Q: What does DFT (PBE) give for Ga5P3As2 (I-4m2)?
A: The crystallographic density Dx is 4.473 g/cm^3, the mean NN distance is 2.419 Å, the a-axis length is 3.963 Å, the c is 27.96 Å and the average distance from the Ga site to its 4 nearest neighbors is 2.425 Å.

Task: estimate the Tersoff (force field) result for cubic zinc(II) oxide (ZnO) (#216) (uniaxial [111] strain of -3%).
Answer: elastic strain energy 4.947 meV atom⁻¹ and applied uniaxial stress (σ > 0 for tension) -4.412 GPa

Task: estimate the revPBE result for rhombohedral Ti₄NbN₅ (#166).
Answer: DOS near EF (about ±0.2 eV) 0.408 states/eV per atom

Q: What does HSE03 give for tetragonal Ga₄PBi₂Sb (#121) (uniaxial [001] strain of +4.5%)?
A: The theoretical Eg is 0.00 eV.

In experiments on Co (Fm-3m), the bulk modulus is 182 GPa (300 K).
Q: What does EAM (force field) give for cubic cobalt (Co) (#225)?
A: The bulk modulus is 176 GPa.

Q: What does PET-MAD-S 1.6+D3(BJ) (machine-learned potential) give for hexagonal BiTeF (#186)?
A: The lowest Γ-point phonon frequency excluding acoustic modes (imaginary reported as negative) is 12.30 cm-1.

Experiment gives unstrained GeO2 (P42/mnm) a static permittivity of 14.5 (single crystal, in the basal plane, infrared reflectance).
Q: What does DFT (PBE) give for rutile germanium oxide (ε_biax = +1.5% in the (001) plane) (remark: doubtful)?
A: The εs is 17.3.

Task: estimate the LAK result for monoclinic ZrTiSi₂ (#11) (remark: doubtful: it includes the strain energy of another functional's geometry).
Answer: E_form -0.76 eV/atom